{"formula": "Lu2PbSe4", "sg": "Cmc21", "measured": "Lu2PbSe4 (orthorhombic, Pnma): density = 7.8206 g/cm³ (calculated from X-ray cell)", "xc": "HSE06+D3", "theoretical lowest direct bandgap [eV]": 2.31, "crystal density [g/cc]": 8.07, "energy relative to competing phases [meV atom⁻¹]": -2}
{"formula": "CaLiBO3", "sg": "P63/m", "case": "compare: elements", "measured": "CaLiBO3 (Pbca): volume = 10.30 Å³/atom (diffraction)", "xc": "RPBE", "V_RPBE [A^3/atom]": 12.15, "RPBE formation energy [eV/atom]": -2.514}
{"formula": "Ag2LiF4", "sg": "I4/mcm", "xc": "r2SCAN", "crystal density [g/cc]": 5.14, "energy relative to competing phases [meV atom⁻¹]": 63, "atomisation energy per atom [eV/atom]": 3.30}
{"formula": "calcite-type AlBO3", "xc": "diffusion Monte Carlo on cohesion (with LDA's fixed nodes)", "E_coh (DMC) [eV/atom]": 6.61}
{"formula": "SrNaCl3", "sg": "R-3", "xc": "DD-r²SCANH with spin-orbit coupling", "smallest vertical gap relative to the band gap Eg, both from DD-r2SCANH [eV]": 0.00}
{"formula": "GaFeN2", "sg": "I-42d", "xc": "r²SCAN+rVV10", "maximum local magnetic moment [μB]": 3.36, "μ_0M_s [T]": 0.00, "energy of the lowest non-ferromagnetic order relative to the ferromagnetic state [meV per magnetic atom]": -565}
{"formula": "NiCo2Sr2Si5", "sg": "P4mm", "xc": "r2SCAN", "crystal density [g/cc]": 4.89, "energy relative to competing phases [meV atom⁻¹]": 150, "atomisation energy per atom [eV/atom]": 4.48, "Fermi-level density of states [per eV per atom]": 0.41}
{"formula": "kyawthuite (BiSbO4)", "xc": "PBE", "net magnetic moment μ [μ_B/atom]": 0.00}